{"compound": "strontium copper zinc germanide SrCuZnGe₂", "space_group": "I-4m2, No. 119", "method": "PBEsol", "electronic density of states near the Fermi level (within about 0.2 eV) [states/eV per atom]": 0.233}
{"compound": "AgAlTe2", "space_group": "R-3m", "method": "PET-MAD-S 1.6 (machine-learned potential)", "remark": "without LO-TO splitting", "top zone-centre optical mode [cm^-1]": 279}
{"compound": "Ag₆AsO₈P", "space_group": "P23, No. 195", "method": "SevenNet-l3i5 (machine-learned potential)", "E_f [eV/atom]": -0.85}
{"compound": "Al₂Ge₃N₈Zn₃", "space_group": "Pm, No. 6", "system": "-0.8% uniaxial strain along [100]", "method": "MACE-MPA-0 (machine-learned potential)", "E_strain [meV atom⁻¹]": 0.459, "axial stress under uniaxial loading (tensile positive) [GPa]": -1.487}
{"compound": "NaCl-type indium monotelluride", "system": "at 4 GPa", "method": "LDA", "electronic density of states near the Fermi level (within about 0.2 eV) [states/eV per atom]": 0.388}
{"compound": "Cs₂I₆LiSb", "space_group": "Fm-3m, No. 225", "method": "PBEsol", "mean atomic volume [Å3/atom]": 40.9}
{"compound": "fcc scandium", "method": "PBEsol", "volumetric mass density [g/cc]": 3.166, "mean nearest-neighbor separation [Å]": 3.219, "lattice parameter along the a axis [Å]": 4.552, "mean bond length between the Sc site and its 12 nearest neighbours [Å]": 3.219, "observed": "a = 4.541 Å (diffraction); Sc (hexagonal close packed, P63/mmc): density 2.989 g/cm³ (298 K)"}
{"compound": "B₂NP", "space_group": "P-6m2, No. 187", "method": "HSEsol", "calculated band gap [eV]": 0.00}
{"compound": "ordered In₀.₅Ga₀.₅Te₀.₅Se₀.₅", "space_group": "P2/m, No. 10", "system": "at 3 GPa", "method": "PET-OMat-S (machine-learned potential)", "mean atomic volume [Å3/atom]": 24.9}
{"compound": "calcium selenate (CaSeO₄)", "space_group": "Cmcm, No. 63", "method": "mBJ", "calculated band gap [eV]": 6.41}
{"compound": "niobium tungsten titanium oxide Nb₂WTiO₈", "space_group": "Pmmm, No. 47", "method": "PBE", "electronic density of states near the Fermi level (within about 0.4 eV) [states/eV per atom]": 0.518}
{"compound": "delafossite copper aluminum oxide", "space_group": "R-3m, No. 166", "method": "PBEsol0", "calculated band gap [eV]": 4.08}
{"compound": "intermetallic NiRu₃Al₃", "space_group": "Cm, No. 8", "method": "LDA", "electronic density of states near the Fermi level (within about 0.2 eV) [states/eV per atom]": 0.691}
{"compound": "ZnPb3O4", "space_group": "I4mm", "method": "PBE+D3(BJ)", "remark": "doubtful", "c-axis lattice parameter [Å]": 9.437}
{"compound": "ordered CoGe₀.₂₅Si₀.₇₅", "space_group": "R3, No. 146", "system": "at 3 GPa", "method": "PET-OMAD-S (machine-learned potential)", "remark": "without LO-TO splitting", "top zone-centre optical mode [cm^-1]": 430}
{"compound": "intermetallic TiCoAl₂", "space_group": "P3m1, No. 156", "method": "SevenNet-l3i5 (machine-learned potential)", "remark": "doubtful: it relaxed to a cell whose proportions differ from the given one's by over 8%", "shear modulus (VRH average) [GPa]": 33.30, "E_Hill [GPa]": 91.63, "C11 [GPa]": 144.2, "C12 [GPa]": 107.8, "C13 [GPa]": 97.94, "C33 [GPa]": 230.8}